Computed values

Within PET-OMAD-S (machine-learned potential), AlMo in P4/nmm (remark: without LO-TO splitting) is found to have a highest zone-center phonon frequency of 357 cm-1.
Within r²SCAN, Mg5Se2Te3 in I-4m2 (+1.6% uniaxial strain along [001], other dimensions held) (remark: without LO-TO splitting) is found to have a highest zone-center phonon frequency of 300 cm-1.
Ag2BaP4 in Fddd was studied in GGA-PBEsol (remark: without LO-TO splitting), where its highest zone-center phonon frequency equals 432 cm-1.
ZrCuSiAs-type CuCeOSe (on the lattice of CeCuOTe) was studied in MACE-MPA-0 (machine-learned potential) (remark: without LO-TO splitting), where its highest zone-center phonon frequency equals 337 cm-1.
Within r²SCAN, HfZnCu2S4 in I-42m (remark: without LO-TO splitting) is found to have a highest zone-center phonon frequency of 373 cm-1.
Within r²SCAN, In7P2As3Sb2 in R3m (remark: without LO-TO splitting) is found to have a highest zone-center phonon frequency of 315 cm-1.
Rb2AuCl in Cmcm (-2.4% uniaxial strain along [010]) was studied in r²SCAN (remark: without LO-TO splitting), where its highest zone-center phonon frequency equals 164 cm-1.
Within rVV10, Pt2ZrS3Se3 in Cm (remark: without LO-TO splitting) is found to have a highest zone-center phonon frequency of 338 cm-1.
Within HISS, stannite ZnCu2GeS4 in I-42m (remark: without LO-TO splitting) is found to have a highest zone-center phonon frequency of 407 cm-1.
Within r²SCAN, reidite (ZrSiO4) (at 5 GPa) (remark: without LO-TO splitting) is found to have a highest zone-center phonon frequency of 912 cm-1. When ZrSiO4 (I41/a) at ambient pressure is measured, the highest zone-centre phonon is 887 cm⁻¹ (298 K, Raman).
Within EAM (force field), Mg3Zr2 in R-3m (+3% biaxial strain in the (0001) plane) (remark: without LO-TO splitting) is found to have a highest zone-center phonon frequency of 270 cm-1.
Cs2ZnGeTe4 in I-42m was studied in GGA-PBEsol (remark: without LO-TO splitting), where its highest zone-center phonon frequency equals 228 cm-1.
Sn3Fe4 in I4/mmm was studied in GGA-PBEsol (remark: without LO-TO splitting), where its highest zone-center phonon frequency equals 250 cm-1.
Within r²SCAN, Ru7PdSi4 in I-42m (remark: without LO-TO splitting) is found to have a highest zone-center phonon frequency of 395 cm-1.
Within r²SCAN, GaTa in Cmcm (remark: without LO-TO splitting) is found to have a highest zone-center phonon frequency of 302 cm-1.
Within GGA-PBEsol, Pd2ZrSr in P4/mmm (remark: without LO-TO splitting) is found to have a highest zone-center phonon frequency of 181 cm-1.